Computed values

Within DFT (r2SCAN), SrSnSe$_2$ [R$\bar{3}$m, no. 166] is found to have an average volume per atom of 30 A^3/atom. ordered Mg$_{0.5}$Hg$_{0.5}$S [R$\bar{3}$m, no. 166] (+1% (0001) biaxial strain) was studied in PET-OMAD-S+D3(BJ) (machine-learned potential), where its average volume per atom equals 23 A^3/atom. Within DFT (PBEsol), SrZnO$_2$ (strontium zinc oxide) [R$\bar{3}$m, no. 166] is found to have an average volume per atom of 18 A^3/atom. Experimentally, SrZnO2 (Pnma) has a volume of 13.90 Å³/atom (diffraction). Within hybrid DFT (HSE06), Ca$_2$Pd$_4$SiGeSb$_2$ [Amm2, no. 38] is found to have an average volume per atom of 20 A^3/atom. Within TM, RuSi$_2$Al$_6$ [P$\bar{6}$2m, no. 189] is found to have an average volume per atom of 15 A^3/atom. RbSiH$_2$ [C2, no. 5] (+1% (100) biaxial strain) was studied in DFT (r2SCAN), where its average volume per atom equals 24 A^3/atom. Within DFT (r2SCAN), Sr$_2$Sn$_4$Sb$_3$As [Cm, no. 8] is found to have an average volume per atom of 32 A^3/atom. LiLuC$_2$O$_6$ [R$\bar{3}$, no. 148] (+1.6% strain applied along the [0001] axis) was studied in r²SCAN+D4, where its average volume per atom equals 10 A^3/atom.